- HfW2NbSe8 (Pmm2): rev-vdW-DF2 computed VBM–CBM gap 0.00 eV
- SnSi3C4 (P3m1), +3% biaxial strain in the (0001) plane: HSE06@PBE computed VBM–CBM gap 2.13 eV
- NbTaK2O6 (R3m): PBE0@PBE computed VBM–CBM gap 4.76 eV [experiment: KTa0.5Nb0.5O3 (alloy): band gap 3.6 eV]
- β-quartz germanium(IV) oxide: SCAN computed VBM–CBM gap 3.80 eV [experiment: GeO2 (rutile, P42/mnm): optical gap 5.35 eV (direct-allowed transition)]
- rock-salt ZnO (Fm-3m), started as C2/c: AM05 computed VBM–CBM gap 0.87 eV [experiment: ZnO (hexagonal (C6v)): band gap 3.44 eV (single crystal, direct)]
- ordered W0.5Mo0.5S2 (P-3m1), keeping the WMoSe4 lattice: r2SCAN+rVV10 computed VBM–CBM gap 0.33 eV [experiment: unstrained W0.5Mo0.5S2 (alloy, P63/mmc): band gap 1.4 eV (photoluminescence at ambient conditions)]
- BiNaF2Br2 (P4mm), (001) plane strained biaxially by +2%: GW (G₀W₀@PBE) computed VBM–CBM gap 3.19 eV
- lead(II) zirconate (PbZrO3) (Amm2), 3 GPa: r²SCAN computed VBM–CBM gap 3.08 eV
- rhombohedral BiFeO3 (R3c), at 7.5 GPa: HSE computed VBM–CBM gap 3.23 eV
- ZnCu3PdV3 (P4mm): revPBE computed VBM–CBM gap 0.00 eV
- BiPb2InO6 (Fm-3m): HSEsol computed VBM–CBM gap 0.88 eV
- NbTaLi2O6 (R-3): GGA-PBEsol computed VBM–CBM gap 2.83 eV
- CdPtF6 (R-3): GGA-PBE computed VBM–CBM gap 2.19 eV
- AlGa2InO6 (R3): GGA-PBE computed VBM–CBM gap 2.29 eV
- Ga2HfZrP4F2 (Imm2), at 6 GPa: r²SCAN (remark: doubtful: so small a gap may close between the k-points) computed VBM–CBM gap 0.04 eV
- SnSeN2S (I-4m2), under uniaxial strain of -1% in the [110] direction: WC computed VBM–CBM gap 0.00 eV
- CuMnCa2O6 (P4/mmm): GGA-PBEsol computed VBM–CBM gap 0.00 eV
- HfZrSrBaO6 (F-43m): LAK computed VBM–CBM gap 4.11 eV
- W3TaC2 (P6_3/mmc), under biaxial strain of -2.25% in the (10-10) plane, other dimensions fixed: GGA-PBEsol computed VBM–CBM gap 0.00 eV
- lead monosulfide (PbS) (P6_3/mmc), NiAs-type starting geometry: rev-vdW-DF2 computed VBM–CBM gap 0.00 eV [experiment: PbS (Fm-3m): band gap 0.42 eV (300 K)]
- Cd2LiRbCl6 (P4/mmm), 3 GPa: PW91 computed VBM–CBM gap 1.98 eV
- Ge11Sn (P3m1): HSE (remark: doubtful: the step to a band edge, which was taken from another method's bands, may not hold here) computed VBM–CBM gap 0.00 eV
- Zn2SeTe (R3m): HSE06@PBE computed VBM–CBM gap 1.42 eV [experiment: ZnSe0.5Te0.5 (alloy, F-43m): band gap 2.12 eV]
- Hf3TiO8 (P2/m), at 3 GPa: WC computed VBM–CBM gap 2.34 eV